First-principles data

Task: estimate the PET-OMat-S (machine-learned potential) result for YSc5N6 (C2/m) (uniaxial strain ε = +1% along [100]).
Answer: atomic volume 12.2 Å³ per atom

Task: estimate the PET-OMAD-S (machine-learned potential) result for SnLaLiP2 (Pmmm).
Answer: atomic volume 20.5 Å³ per atom

Q: What does PET-OMAD-S (machine-learned potential) give for NbTa2TiN4 (P2/m)?
A: The atomic volume is 10.2 Å³ per atom.

Task: estimate the rev-vdW-DF2 result for NbTiHfN3 (I4mm).
Answer: atomic volume 10.7 Å³ per atom

Q: What does revPBE give for anatase hafnia?
A: The atomic volume is 14.6 Å³ per atom.
When HfO2 (P21/c) is measured, the volume is 11.53 Å³/atom (diffraction).

Q: What does PBE+D3(BJ) give for YLiF2I2 (R3m)?
A: The atomic volume is 25.1 Å³ per atom.

Task: estimate the Stillinger-Weber (force field) result for ZnCd2S2Se (Imm2) ((010) plane strained biaxially by -0.8%).
Answer: atomic volume 23.8 Å³ per atom

Task: estimate the GGA-PBE result for K2Br3 (R-3c) (at 6 GPa).
Answer: atomic volume 28.2 Å³ per atom

Task: estimate the GGA-PBEsol result for RhCo3Pt (R3m) (+1.6% biaxial strain in the (0001) plane).
Answer: atomic volume 12.5 Å³ per atom

Task: estimate the GGA-PBE result for MoTiN2 (P-3m1).
Answer: atomic volume 9.9 Å³ per atom

Q: What does PBE+D3(BJ) give for B4N3As (P-6m2)?
A: The atomic volume is 11.3 Å³ per atom.

Q: What does revPBE give for K10N3I (P-6m2) (uniaxial strain ε = +3.6% along [0001])?
A: The atomic volume is 40.6 Å³ per atom.

Task: estimate the PET-OMat-S (machine-learned potential) result for HfIn2GeO7 (Cm).
Answer: atomic volume 14.5 Å³ per atom

Task: estimate the PET-OMat-S (machine-learned potential) result for MoHfN2 (P-3m1).
Answer: atomic volume 11.0 Å³ per atom

Task: estimate the MACE-MPA-0 (machine-learned potential) result for FeRuBi2O6 (R3) ((0001) plane strained biaxially by -2.4%) (remark: not the ground state).
Answer: atomic volume 12.8 Å³ per atom

Q: What does Stillinger-Weber (force field) give for Hg6S3Te2Se (P31m)?
A: The atomic volume is 28.2 Å³ per atom.

Q: What does PBE+U give for InAg5Eu (Pnma)?
A: The atomic volume is 21.8 Å³ per atom.
Measurements on it find a volume of 21.03 Å³/atom (296 K, diffraction).

Task: estimate the r2SCAN+rVV10 result for Ag (Fm-3m).
Answer: atomic volume 17.0 Å³ per atom
When Ag (Fm-3m) is measured, the volume is 17.05 Å³/atom (293 K, diffraction).

Task: estimate the PET-OMAD-S (machine-learned potential) result for ordered KBeAs0.5Sb0.5 (P-6m2).
Answer: atomic volume 24.6 Å³ per atom

Q: What does GGA-PBE give for TiZrHfN3 (Imm2) ((001) plane strained biaxially by -3%)?
A: The atomic volume is 10.8 Å³ per atom.

Task: estimate the PET-OMat-S (machine-learned potential) result for NbTa2TiO8 (Immm) (uniaxial strain ε = +1% along [100]).
Answer: atomic volume 11.9 Å³ per atom

Task: estimate the GGA-PBE result for Zr2Pb3O7 (I4/mmm).
Answer: atomic volume 15.5 Å³ per atom

Task: estimate the GFN1-xTB (tight binding) result for GeSi2N4 (Cc) ((010) plane strained biaxially by -1%).
Answer: atomic volume 10.7 Å³ per atom

Task: estimate the GGA-PBEsol result for AuCl (gold monochloride) (P6_3/mmc) (remark: doubtful: it relaxed to a cell whose proportions differ from the given one's by over 8%).
Answer: atomic volume 25.7 Å³ per atom